Calculated properties

| crystal | space group | theory | result | experiment |
|---|---|---|---|---|
| HgAsP | C2221, No. 20 | HSE | theoretical least direct gap 0.87 eV | - |
| Li4O3 | P-6m2, No. 187 | HSE | theoretical least direct gap 4.83 eV | - |
| SnHfO4 | P2/c, No. 13 | HSE | theoretical least direct gap 5.25 eV | - |
| K3InP2 | Ibam | HSE | theoretical least direct gap 1.66 eV | - |
| BeSi2B2 | I-42d | r²SCAN | theoretical least direct gap 0.10 eV | - |
| Ga2S3 | Imm2 | r2SCAN+rVV10 | theoretical least direct gap 2.09 eV | Ga2S3 (monoclinic, Cc): band gap 3.05 eV (single crystal, 300 K, thermoreflectance) |
| GaZn4SbTe4 | R3m, No. 160 | HSE06+D3 | theoretical least direct gap 1.71 eV; density 5.79 g/cm³; energy above competing phases 14 meV/atom | - |
| Mo3HfO8 | P63mc, No. 186 | HSE | theoretical least direct gap 2.19 eV | - |
| CaNaKSiS4 | I212121, No. 24 | HSE | theoretical least direct gap 3.93 eV; density 2.30 g/cm³; energy above competing phases 27 meV/atom | - |
| ZnGaGeN3 | P21 | HSE | theoretical least direct gap 3.18 eV; theoretical band gap with spin-orbit coupling 3.18 eV; density 6.08 g/cm³; energy above competing phases 3 meV/atom | ZnGaGeN3 (alloy, P63mc): band gap 3.03 eV (diffuse reflectance) |
| SnHgSr2 | Fm-3m, No. 225 | HSE | theoretical least direct gap 0.57 eV | - |
| Nb3ScO6 | R-3, No. 148 | r2SCANh | theoretical least direct gap 1.14 eV; theoretical band gap with spin-orbit coupling 1.13 eV; density 5.12 g/cm³; energy above competing phases 75 meV/atom | - |
| InNbO3 | R-3 | r2SCANh | theoretical least direct gap 2.11 eV; theoretical band gap with spin-orbit coupling 1.65 eV; density 4.78 g/cm³; energy above competing phases 65 meV/atom | - |
| SOF2 | Pmn21, No. 31 | HSE | theoretical least direct gap 7.07 eV | - |
| ZrTe2Br5 | C2/m, No. 12 | HSE | theoretical least direct gap 1.54 eV | - |
| HfCaN2 | R-3m, No. 166 | HSE | theoretical least direct gap 2.31 eV | - |
| ZnCd4Se5 | R3m, No. 160 | HSE | theoretical least direct gap 1.57 eV; theoretical band gap with spin-orbit coupling 1.43 eV | - |
| SiP | P63/mmc, No. 194 | r2SCAN+rVV10 | theoretical least direct gap 1.90 eV | SiP (Cmc21): band gap 1.71 eV |
| Re2KCs3N6 | Cmc21, No. 36 | r²SCAN | theoretical least direct gap 1.91 eV | - |
| IrSbTe | P213, No. 198 | HSE | theoretical least direct gap 1.61 eV | - |
| BiMnO(PO4) | P-1 | r2SCAN+U | theoretical least direct gap 3.32 eV | - |
| Ga4NaK3O8 | P21/c, No. 14 | HSE | theoretical least direct gap 4.86 eV | - |
| AlAgSi2P4 | I-42m, No. 121 | HSE06+D3 | theoretical least direct gap 1.42 eV; theoretical band gap with spin-orbit coupling 1.35 eV; density 3.47 g/cm³; energy above competing phases 77 meV/atom | - |
| LiZnCr(PO4)2 | P3 | r2SCAN+U | theoretical least direct gap 3.36 eV | - |
| MnSiN2 | Pna21, No. 33 | HSE | theoretical least direct gap 4.36 eV | - |
| ZnCuYAs2 | P3m1, No. 156 | HSE | theoretical least direct gap 1.21 eV; theoretical band gap with spin-orbit coupling 0.46 eV; density 6.19 g/cm³; energy above competing phases -27 meV/atom | - |
| Nb3O7F | Cmm2, No. 35 | HSE | theoretical least direct gap 3.36 eV; density 5.02 g/cm³; energy above competing phases 67 meV/atom | Nb3O7F (orthorhombic, Cmmm): density 4.37 g/cm³ (calculated from X-ray cell) |
| SnPtO4 | I41md, No. 109 | HSE | theoretical least direct gap 2.65 eV | - |
| W2SeS3 | P63/mmc, No. 194 | HSE | theoretical least direct gap 2.00 eV | - |
| Co3ZnS4 | P3m1, No. 156 | HSE | theoretical least direct gap 2.95 eV | - |
| Sn2Ti2Bi4BaO15 | Cmc21, No. 36 | HSE | theoretical least direct gap 3.58 eV | - |
| TlMgAs | P4/nmm, No. 129 | HSE | theoretical least direct gap 1.00 eV | - |